First-principles data

PET-OMAD-S (machine-learned potential) predicts that ilmenite NaSbO3 [R-3] has a shear modulus (Hill average) of 35.31 GPa, a Young's modulus (Hill average) of 91.53 GPa, an elastic constant C11 of 196.9 GPa, an elastic constant C12 of 89.46 GPa, an elastic constant C13 of 25.53 GPa and an elastic constant C33 of 85.32 GPa.
PET-OMAD-S (machine-learned potential) gives rhombohedral ordered Cd0.5Hg0.5Te [R3m, rhombohedral] an elastic constant C44 of 8.70 GPa, a Poisson's ratio (Hill average) of 0.376, a longitudinal speed of sound in a polycrystal of 2.777 km/s, a transverse speed of sound in a polycrystal of 1.238 km/s and an elastic Debye temperature of 127.8 K.
GGA-PBEsol predicts that cubic ordered Mg0.25Cd0.75O [Pm-3m, cubic] has a volume of 12.4 Å³/atom.
GGA-PBEsol gives rhombohedral lithium metaarsenate [R-3c, rhombohedral] an elastic constant C33 of 76.95 GPa, an elastic constant C44 of 18.82 GPa, a Poisson's ratio (Hill average) of 0.268, a longitudinal speed of sound in a polycrystal of 4.490 km/s, a transverse speed of sound in a polycrystal of 2.528 km/s and an elastic Debye temperature of 376.4 K.
PBE+D3(BJ) gives β-PbO2 [P42/mnm] (at 6 GPa) a volume of 13.8 Å³/atom. Experimentally, PbO2 (P42/mnm) at ambient pressure has a volume of 13.88 Å³/atom (diffraction).
HSE06@PBE gives rutile-type zinc(II) fluoride (P = 9 GPa) a computed smallest direct gap of 6.218 eV. Measurements on ZnF2 (P42/mnm) at ambient pressure find a band gap of 7.0 eV.
PET-OMat-S (machine-learned potential) gives rhombohedral sodium bismuth disulfide [R-3m, rhombohedral] a volume of 24.4 Å³/atom.
DFT-LDA predicts that NiCu2Al [P2/m] has a density of states within about 0.2 eV of the Fermi level of 0.442 states/eV per atom and a mean Fermi velocity of 5.507 10⁵ m/s.